L10 AuCu [P4/mmm], +1% biaxial strain in the (001) plane | PET-OMat-S (machine-learned potential) | volume: 14.9 Å³ per atom [measured: unstrained AuCu (P4/mmm): volume 14.39 Å³/atom (diffraction)]
Ti2HfCN2 [I4/mmm, No. 139] | DFT (PBEsol) | volume: 10.4 Å³ per atom
PbTiO3 [P4mm, No. 99], at 4 GPa | MACE-MPA-0 (machine-learned potential) | volume: 12.7 Å³ per atom [measured: PbTiO3 (P4mm) at ambient pressure: volume 12.62 Å³/atom (298 K, diffraction)]
Re3Os [Pm-3n, No. 223] | WC | volume: 14.7 Å³ per atom
β-cristobalite SiO2 [I-42d] | optB88-vdW | volume: 14.3 Å³ per atom [measured: SiO2 (P3121): volume 12.58 Å³/atom (diffraction)]
In2AlSbAs2 [I-4m2] | DFT (r2SCAN) | volume: 28.5 Å³ per atom
WSi [P-6m2, No. 187] | DFT (PBE) | volume: 15.0 Å³ per atom
Mo2AsB [P-6m2, No. 187] | DFT (PBEsol) | volume: 13.2 Å³ per atom
body-centered cubic V, at 12 GPa | DFT-LDA | volume: 12.0 Å³ per atom [measured: V (Im-3m) at ambient pressure: volume 13.73 Å³/atom (diffraction)]
B2PN [Cm] | DFT (PBEsol) | volume: 8.6 Å³ per atom
TaRuCN [P3m1, No. 156] | DFT (PBEsol) | volume: 12.5 Å³ per atom
1T-SnS2, -0.75% biaxial strain in the (0001) plane | MACE-MPA-0+D3(BJ) (machine-learned potential) | volume: 22.0 Å³ per atom
HfSiC2 [P-4m2, No. 115], +0.75% biaxial strain in the (001) plane | LAK | volume: 13.4 Å³ per atom
CrB-type VB [Cmcm] | DFT (r2SCAN) | volume: 9.0 Å³ per atom [measured: volume 9.43 Å³/atom (diffraction)]
Ta3HfC4 [I4/mmm, No. 139] | PET-OMAD-S (machine-learned potential) | volume: 11.2 Å³ per atom
TiTa2 [Cmcm, No. 63] | PET-OMAD-S (machine-learned potential) | volume: 17.2 Å³ per atom